DFT (PBE) run on hexagonal TaMo3S8 (P-6m2), Cl incorporated on the S sublattice (site 4 of 4), substituted fraction x = 1/24 (remark: doubtful: it includes the strain energy of another functional's geometry) finished: substitution energy = 1.12 eV
DFT (PBE) run on cubic Zn3CdS4 (P-43m) finished: volume per atom = 21.6 Å³ per atom
DFT (PBEsol) run on NaCl-type protactinium mononitride, Y incorporated on the Pa sublattice, substituted fraction x = 1/27 finished: substitution energy = -0.22 eV
DFT (PBEsol) run on body-centered tetragonal indium metal, (100) face, film 10.1 angstroms in thickness finished: surface energy σ = 0.50 J/m2 [lab value: In (I4/mmm): mean surface energy 0.674 J/m² (high temperature, near melting point)]
PBE+D3 run on hexagonal Al4AsPS3 (P-6m2) finished: volume per atom = 19.2 Å³ per atom
AM05 run on monoclinic LiSrSbS3 (P21/c), Co incorporated on the Li sublattice, substituted fraction x = 1/4 finished: net spin magnetisation per cell = 2.005 Bohr magnetons, largest local magnetic moment (spin contribution) = 1.755 Bohr magnetons
PBE0@PBE run on tetragonal MgZnO2 (P4/mmm), (110) face, film 10.7 angstroms in thickness finished: computed minimum direct band gap = 4.760 eV [lab value: MgZnO2 (alloy, P63mc): band gap 4.5 eV (film)]
DFT (r2SCAN) run on trigonal Co2NiSi6 (P-3m1), Sb incorporated on the Si sublattice (next to 1 Co and 3 Ni), substituted fraction x = 1/24 finished: average DOS within approximately ±0.4 eV of the Fermi level = 0.200 states/eV per atom
AM05 run on cubic cobalt disulphide (Pa-3), Se incorporated on the S sublattice, doped with 6.25% selenium (remark: doubtful) finished: net spin magnetisation per cell = 1.492 Bohr magnetons
DFT (PBEsol) run on rhombohedral InGaTe2 (R-3m), Ni incorporated on the In sublattice, substituted fraction x = 1/7 finished: average DOS within approximately ±0.4 eV of the Fermi level = 0.323 states/eV per atom
DFT (PBE) run on L12 NbCo3 (Pm-3m), neutral Co-on-Nb antisite, Co-rich case, periodic cell with 32 atoms (remark: doubtful: it includes the strain energy of another functional's geometry) finished: formation energy E_f = 0.71 eV
DFT (r2SCAN) run on 2H-SiC (P63mc) finished: computed energy band gap = 2.66 eV [lab value: band gap 3.3 eV (2H, 298 K, indirect, approximate)]
DFT (PBE) run on orthorhombic TiMo (Cmmm), (100) face, film 7.9 angstroms in thickness finished: mean nearest-neighbour distance = 2.600 Å, height difference between the highest and lowest nuclei in the film = 6.250 Å, minimum atomic pair distance r_min = 2.544 Å
DFT (PBE) run on orthorhombic Sr4PdPb (Pmn21) finished: average DOS within approximately ±0.4 eV of the Fermi level = 0.597 states/eV per atom
r2SCAN+D3(BJ) run on tetragonal SrSbSe2F (P4/nmm), isolated sheet, number of layers: 2 finished: workfunction = 4.89 eV
DFT (PBEsol) run on cubic TaNbMn4 (F-43m), neutral Mn-on-Nb antisite, 24-atom host supercell (remark: doubtful) finished: net spin magnetisation per cell = 2.335 Bohr magnetons